Calculations on indium niobate (Pnc2) with r2SCANh yield a computed widest gap near the Fermi level of 4.781 eV and a computed gap between filled and empty levels of 4.781 eV.

Calculations on HfSn4S6Se4 (P3m1) with HLE16 yield a computed widest gap near the Fermi level of 0.800 eV and a computed gap between filled and empty levels of 0.800 eV.

Calculations on SnGe5Si8 (Cm) with GFN1-xTB (tight binding) yield a computed widest gap near the Fermi level of 0.327 eV and a computed gap between filled and empty levels of 0.327 eV.

With HSE06+SOC, we obtain for AgCdAlTe3 (Cm) a computed widest gap near the Fermi level of 1.207 eV and a computed gap between filled and empty levels of 1.207 eV.

With HSE06, we obtain for a neutral B vacancy (VB) (site 5 of 6) in B3P2Sb (P3m1) (supercell of 48 atoms) (remark: doubtful: a hybrid seldom loses a moment, so this one has probably kept a false state from its start) a computed widest gap near the Fermi level of 0.414 eV, a computed gap between filled and empty levels of 0.000 eV, a net spin moment of the cell of 0.000 μB and a largest spin moment on one atom of 0.000 μB.

In the lab, Ba2BiTaO6 (R-3) shows a band gap of 3.2 eV (film, 40 nm, optical absorption). Calculations on Zn incorporated on the Bi sublattice (ZnBi) in rhombohedral Ba2BiTaO6 (site fraction 1/4) with PBEsol yield a computed widest gap near the Fermi level of 2.435 eV and a computed gap between filled and empty levels of 0.000 eV.

With DD-r2SCANH, we obtain for HfZrSSe3 (P2/m) a computed widest gap near the Fermi level of 1.093 eV and a computed gap between filled and empty levels of 1.093 eV.

With r2SCAN+D3(BJ), we obtain for Ga incorporated on the Sc sublattice (GaSc) in ScSCl (Pmmn) (site fraction 1/8) a computed widest gap near the Fermi level of 2.010 eV and a computed gap between filled and empty levels of 2.010 eV.

Calculations on a neutral Ti interstitial in Hf3TiO8 (P-43m) (24-atom cell) with PBEsol yield a computed widest gap near the Fermi level of 2.469 eV and a computed gap between filled and empty levels of 0.714 eV.

With DD-RSH-CAM, we obtain for BaO6Br2 (C2/c) a computed widest gap near the Fermi level of 8.681 eV and a computed gap between filled and empty levels of 8.681 eV.

Experiment gives ZrSiO4 (I41/amd) a band gap of 6.5 eV (body-centred tetragonal, approximate experimental value). With HSE06, we obtain for zirconium orthosilicate (I41/amd) a computed widest gap near the Fermi level of 6.443 eV and a computed gap between filled and empty levels of 6.443 eV.

With HSE06, we obtain for M'-type gadolinium tantalate a computed widest gap near the Fermi level of 5.743 eV, a computed gap between filled and empty levels of 5.743 eV and a largest spin moment on one atom of 6.940 μB.

Calculations on RhSnS (P-1) with HSE12s yield a computed widest gap near the Fermi level of 0.415 eV and a computed gap between filled and empty levels of 0.415 eV.

With DSH+SOC, we obtain for a neutral Zn vacancy (VZn) (site 3 of 4) in ZnBiO3 (P-1) (supercell of 40 atoms) a computed widest gap near the Fermi level of 1.464 eV and a computed gap between filled and empty levels of 0.000 eV.

Experiment gives undoped HfS2 (1T octahedral layered, P-3m1) a band gap of 1.96 eV. With HSE06+D3(BJ), we obtain for Se incorporated on the S sublattice (SeS) in 1T-hafnium disulphide (site fraction 1/18) a computed widest gap near the Fermi level of 1.484 eV and a computed gap between filled and empty levels of 1.484 eV.

With HSE12, we obtain for Pd incorporated on the vanadium sublattice (Pd_V) (site 3 of 3) in BaV3O8 (P21/m) (site fraction 1/12) (remark: doubtful) a computed widest gap near the Fermi level of 1.951 eV.

Calculations on a neutral N vacancy (VN) (site 3 of 5) in CsSrN9 (C2/c) (supercell of 44 atoms) with HSE06 yield a computed widest gap near the Fermi level of 3.168 eV, a computed gap between filled and empty levels of 1.992 eV, a net spin moment of the cell of 1 μB and a largest spin moment on one atom of 0.172 μB.

With HSE06, we obtain for Al incorporated on the In sublattice (AlIn) in bismuth indate (Pnma) (site fraction 1/8) a computed widest gap near the Fermi level of 3.835 eV and a computed gap between filled and empty levels of 3.835 eV.

With HSE06, we obtain for a neutral Pb antisite on the Te site (PbTe) (site 1 of 7) in Pb4Sn4SeTe7 (Cm) (supercell of 48 atoms) (remark: doubtful: the cells may differ in a second way, such as a distortion that only some of them made, so their differences needn't come from the stated change) a computed widest gap near the Fermi level of 0.328 eV and a computed gap between filled and empty levels of 0.031 eV.

When undoped ZnO (hexagonal, P63mc) is measured, the band gap is 3.3 eV. With HSE06, we obtain for As substituting for Zn in wurtzite ZnO (P63mc) (1 in 24) a computed widest gap near the Fermi level of 2.047 eV and a computed gap between filled and empty levels of 0.000 eV.

Calculations on Ga2Al4As5Sb (Cm) with HSE06 yield a computed widest gap near the Fermi level of 1.620 eV and a computed gap between filled and empty levels of 1.620 eV.

With TASK, we obtain for a neutral Cl interstitial (Cl_i) in Cs4Au2HCl (P2/m) (supercell of 32 atoms) (remark: doubtful) a computed widest gap near the Fermi level of 1.727 eV.

Measurements on Mg3V2O8 (Cmce) find an optical gap of 3.85 eV (fundamental absorption boundary, optical absorption). With PBEsol, we obtain for magnesium orthovanadate (Cmce) a computed widest gap near the Fermi level of 3.353 eV and a computed gap between filled and empty levels of 3.353 eV.

Calculations on a neutral Sc vacancy (VSc) (site 3 of 6) in YSc6GaN8 (Pmm2) (supercell of 32 atoms) with r2SCAN+D3(BJ) (remark: doubtful: the moment doesn't fit the electron count, so bands are partly filled on this k-mesh) yield a computed widest gap near the Fermi level of 0.769 eV and a computed gap between filled and empty levels of 0.000 eV.

Calculations on Li3Ta3O8N (P1) (distant pair) with PBE0 yield a computed widest gap near the Fermi level of 3.696 eV, a computed gap between filled and empty levels of 3.696 eV, a net spin moment of the cell of 2 μB and a largest spin moment on one atom of 1.135 μB.

Calculations on Be incorporated on the Mg sublattice (BeMg) in MgHg2Zn2Se5 (I-4m2) (site fraction 1/5) with PBEsol yield a computed widest gap near the Fermi level of 0.383 eV and a computed gap between filled and empty levels of 0.383 eV.

With HSE06, we obtain for Ni incorporated on the vanadium sublattice (Ni_V) (site 3 of 4) in SrV4O10 (P-1) (site fraction 1/8) (remark: doubtful) a computed widest gap near the Fermi level of 1.912 eV.

With PBEsol, we obtain for Si incorporated on the P sublattice (SiP) (site 1 of 4) in Ga5AlP4As2 (Pm) (site fraction 1/8) a computed widest gap near the Fermi level of 0.930 eV and a computed gap between filled and empty levels of 0.000 eV.

Calculations on a neutral He interstitial in CsCr5S8 (C2/m) (28-atom cell) with r2SCANh (remark: not the ground state) yield a computed widest gap near the Fermi level of 1.688 eV, a computed gap between filled and empty levels of 1.688 eV, a net spin moment of the cell of 30 μB and a largest spin moment on one atom of 2.978 μB.

Calculations on Sr2MnAsO6 (I4/m) with r2SCAN0 yield a computed widest gap near the Fermi level of 2.792 eV, a computed gap between filled and empty levels of 2.792 eV and a largest spin moment on one atom of 3.495 μB.

Calculations on P substituting for O (next to 1 In and 2 Ta) in wolframite InTaO4 (P2/c) (6.25% P) with HSE06 yield a computed widest gap near the Fermi level of 1.684 eV, a computed gap between filled and empty levels of 1.684 eV, a net spin moment of the cell of 1 μB and a largest spin moment on one atom of 0.433 μB.

In the lab, undoped CdSnO3 (ilmenite, R-3) shows a band gap of 3.07 eV. Calculations on Sb substituting for Cd in ilmenite CdSnO3 (R-3) (1 in 8) with r2SCAN+D3(BJ) yield a computed widest gap near the Fermi level of 1.447 eV and a computed gap between filled and empty levels of 0.000 eV.